We ran DFT-HSE06 on CoSrSi (space group No. 129) and found that its lowest zone-centre optic mode frequency (negative when imaginary) is 93.69 cm⁻¹.
When Zn<sub>2</sub>BeCdS<sub>4</sub> (space group No. 156) is calculated with PET-OMat-S (machine-learned potential) (remark: without LO-TO splitting), the highest phonon wavenumber at q = 0 (without LO–TO splitting) is 574 cm⁻¹.
We ran DFT-PBEsol on KS<sub>8</sub> (space group No. 139) and found that its formation energy is -0.15 eV atom⁻¹.
When Bi2OS2 (space group Ibam) is calculated with DFT (LDA) (remark: doubtful: it includes the strain energy of another functional's geometry), the formation energy is -0.78 eV atom⁻¹.
We ran DFT-HSE06 on CuIr<sub>2</sub>Y<sub>2</sub> (space group No. 71) (uniaxial strain ∥ [010]: -4.5%) (remark: without LO-TO splitting) and found that its highest phonon wavenumber at q = 0 (without LO–TO splitting) is 210 cm⁻¹.
We ran DFT-r2SCAN on GaIn<sub>2</sub>Y<sub>2</sub>N<sub>5</sub> (space group No. 166) ((10-10)-plane biaxial strain: -2.25%) and found that its E(ε) − E(0) is 12.96 meV per atom and its avg. in-plane stress (+ = tension) is -7.721 GPa.
We ran MS2 on L21 SnPd<sub>2</sub>Hf and found that its DOS near E<sub>F</sub> (about ±0.2 eV) is 0.389 states/eV per atom and its mean Fermi velocity ⟨v<sub>F</sub>⟩ is 5.277 10⁵ m/s.
We ran PET-OMat-S (machine-learned potential) on HgLaScCd (space group F-43m) and found that its isotropic shear modulus μ (Hill approximation) is 12.05 GPa, its Young's modulus (Voigt–Reuss–Hill average) is 33.63 GPa, its elastic tensor component C<sub>11</sub> is 63.72 GPa, its elastic tensor component C<sub>12</sub> is 48.35 GPa, its elastic tensor component C<sub>44</sub> is 16.30 GPa and its Poisson's ratio from the Hill-averaged bulk and shear moduli is 0.395.
We ran SOGGA on NbAsP (space group No. 12) and found that its volume per atom is 16.5 Å3/atom.
When SrVF6 (space group R-3m) (+2% biaxial strain in the (11-20) plane, other dimensions held) is calculated with DFT-r2SCAN, the lowest zone-centre optic mode frequency (negative when imaginary) is -224.8 cm⁻¹.
When magnesium germanium nitride (space group No. 166) is calculated with DFT-PBEsol, the elastic tensor component C<sub>13</sub> is 53.99 GPa, the elastic tensor component C<sub>33</sub> is 432.5 GPa, the elastic tensor component C<sub>44</sub> is 130.7 GPa, the Poisson's ratio from the Hill-averaged bulk and shear moduli is 0.193, the polycrystalline longitudinal elastic wave velocity v<sub>l</sub> is 8.556 km s⁻¹ and the polycrystalline transverse sound velocity is 5.275 km s⁻¹.
When AuCs<sub>3</sub>I<sub>2</sub> (space group No. 139) is calculated with DFT-PBEsol, the formation energy is -1.16 eV atom⁻¹.
When RhTiLiGe (space group No. 216) is calculated with WC, the lowest zone-centre optic mode frequency (negative when imaginary) is 197.2 cm⁻¹.
We ran DFT (LDA) on Rh<sub>2</sub>BaO<sub>6</sub> (space group No. 162) (remark: without LO-TO splitting) and found that its highest phonon wavenumber at q = 0 (without LO–TO splitting) is 670 cm⁻¹.
We ran evGW@r2SCAN on diphosphorus trisulfide (space group No. 62) and found that its theoretical VBM–CBM gap is 1.46 eV.
We ran rev-vdW-DF2 on WNbCSn (space group No. 164) and found that its DOS near E<sub>F</sub> (about ±0.2 eV) is 0.566 states/eV per atom.
We ran r2SCAN+SOC on HfPt5Al4 (space group P4/mmm) and found that its volume per atom is 15.1 Å3/atom.
We ran DFT-PBEsol on ZnMgSc<sub>2</sub> (space group No. 123) and found that its DOS near E<sub>F</sub> (about ±0.2 eV) is 1.020 states/eV per atom, its isotropic shear modulus μ (Hill approximation) is 32.77 GPa, its Young's modulus (Voigt–Reuss–Hill average) is 83.36 GPa, its elastic tensor component C<sub>11</sub> is 96.17 GPa, its elastic tensor component C<sub>12</sub> is 40.47 GPa and its elastic tensor component C<sub>13</sub> is 53.54 GPa.
When tetragonal scheelite lutetium niobate is calculated with DFT-PBEsol, the hole effective mass m<sub>h</sub>* harmonically averaged over directions is 1.919 m₀ and the ω<sub>max</sub>(Γ) of the simulation cell is 782.9 cm⁻¹.
We ran PET-OMat-S (machine-learned potential) on Nb3Pd2 (space group I4/mmm) (-1.5% biaxial strain in the (001) plane) (remark: without LO-TO splitting) and found that its highest phonon wavenumber at q = 0 (without LO–TO splitting) is 223 cm⁻¹.
As measured, SiSe2 (bulk chain structure of edge-sharing tetrahedra, Ibam) at ambient pressure has a highest zone-centre phonon of 515 cm⁻¹ (Raman). We ran r2SCAN+D3(BJ) on orthorhombic silicon diselenide (space group No. 72) (under 1 GPa pressure) (remark: without LO-TO splitting) and found that its highest phonon wavenumber at q = 0 (without LO–TO splitting) is 510 cm⁻¹.
When Pb<sub>5</sub>S<sub>3</sub>Se<sub>2</sub> (space group No. 166) is calculated with r2SCAN+rVV10 (remark: doubtful), the effective mass of electrons is 0.15 m₀.
We ran DFT-HSE06 on Cu<sub>2</sub>PtNiSr<sub>4</sub>P<sub>4</sub> (space group No. 44) and found that its ω<sub>max</sub>(Γ) of the simulation cell is 321.5 cm⁻¹ and its E<sub>mix</sub> (ref. Sr<sub>2</sub>NiCuP<sub>2</sub> and Sr<sub>2</sub>PtCuP<sub>2</sub>, both P-6m2) is -5.813 meV per atom.
When LiSrP (space group P4/nmm) is calculated with PET-MAD-S 1.6 (machine-learned potential), the K<sub>0</sub> is 46 GPa.